CaGeF6 (R-3) by HSE06 (remark: doubtful) -> direction-averaged hole mass m<sub>h</sub> (harmonic mean) 6.140 m0
Fe<sub>7</sub>Co (R-3m) by SCAN+rVV10 -> calculated VBM–CBM gap 0.00 eV
Mg7ZnSi4 (P-43m) by SevenNet-0 (machine-learned potential) -> isotropic shear modulus μ (Hill approximation) 23.34 GPa, VRH Young's modulus 61.89 GPa, C11 87.46 GPa, C12 45.05 GPa, C44 24.89 GPa, Poisson's ratio (Hill) 0.326
Sc<sub>2</sub>PdGa<sub>3</sub> (P3m1) by PET-MAD-S 1.6 (machine-learned potential) -> ΔH<sub>f</sub> -0.77 eV atom⁻¹
Mg<sub>3</sub>Zn<sub>2</sub>Te<sub>5</sub> (I-4m2), +2.25% uniaxial strain along [001] by r2SCAN -> strain energy 1.638 meV per atom, applied uniaxial stress (σ > 0 for tension) 0.760 GPa
AlSiS<sub>3</sub> (P-31m) by r2SCAN+D4 -> ΔH<sub>f</sub> -0.98 eV atom⁻¹
MgZn<sub>3</sub>Se<sub>4</sub> (Pm) by HSE06 -> calculated minimum direct band gap 2.640 eV, direction-averaged hole mass m<sub>h</sub> (harmonic mean) 0.364 m0
Rb<sub>3</sub>ClBr<sub>2</sub> (P-3m1) by vdW-DF3-opt2 -> calculated minimum direct band gap 4.202 eV
Mg<sub>2</sub>Pd (P-3m1) by PET-OMat-S (machine-learned potential) -> bulk modulus B<sub>0</sub> 63 GPa
MgGe<sub>4</sub>O<sub>9</sub> (C2) by HSE06 (remark: without LO-TO splitting) -> highest optical phonon frequency at Γ 922 cm-1
CuSnF<sub>6</sub> (P-1), -1.5% uniaxial strain along [010] by CHGNet 0.3.0 (machine-learned potential) -> cell volume per atom 14.0 Å³ per atom; vs expt.: unstrained CuSnF6 (P-1): volume = 13.44 Å³/atom (diffraction)
MgSbSe2I (C2/m), +1.6% uniaxial strain along [100] by PBEsol -> cell volume per atom 27.1 Å³ per atom
In2NP (P3m1), at 1.5 GPa by PET-OMAD-S (machine-learned potential) -> cell volume per atom 19.8 Å³ per atom
MgCu<sub>2</sub>SiS<sub>3</sub>Se (Cm) by PBEsol -> ΔH<sub>f</sub> -0.69 eV atom⁻¹
LuZnGa<sub>3</sub> (I4mm) by PET-OMAD-S (machine-learned potential) (remark: without LO-TO splitting) -> highest optical phonon frequency at Γ 274 cm-1
ZnLi<sub>2</sub>SiS<sub>4</sub> (Pmn2<sub>1</sub>) by B3LYP -> calculated VBM–CBM gap 4.46 eV; vs expt.: ZnLi2SiS4 (orthorhombic): band gap = 3.9 eV
cubic strontium fluoride by PBEsol -> ΔH<sub>f</sub> -3.96 eV atom⁻¹; vs expt.: formation enthalpy = -1216 kJ/mol, or -4.201 eV/atom (298 K)
orthorhombic cadmium diphosphide, -0.5% uniaxial strain along [010] by HLE16 -> mean high-frequency relative permittivity 7.157, directionally averaged long-wavelength refractive index 2.675; vs expt.: unstrained CdP2 (P43212): refractive index = 3.281 (single crystal, at 632.8 nm, along c, 293 K); unstrained CdP2 (tetragonal): electronic permittivity = 8.1 (single crystal, in the basal plane, 300 K, infrared reflectivity oscillator fit)
Ti<sub>2</sub>SiC (P4/mmm), -0.5% uniaxial strain along [100] by PBEsol -> lowest optical phonon frequency at Γ (imaginary shown as negative) 58.26 cm-1
Mg2In2S2Se3 (P-3m1) by HSE06+D3 (remark: without LO-TO splitting) -> highest optical phonon frequency at Γ 406 cm-1
beta-FeB (Pnma) by LDA -> net magnetization 0.56 Bohr magnetons per atom; vs expt.: net moment = 0.55 μB/atom (from magnetic isotherms, on a polycrystal)
HgCd3ZnTe5 (R3m) by LDA -> direction-averaged hole mass m<sub>h</sub> (harmonic mean) 0.090 m0
lead metatantalate (P4/mmm) by SOGGA (remark: doubtful) -> electron effective mass m* 0.43 m0
BaPt2Au4 (I4/mmm) by r2SCAN -> cell volume per atom 19.8 Å³ per atom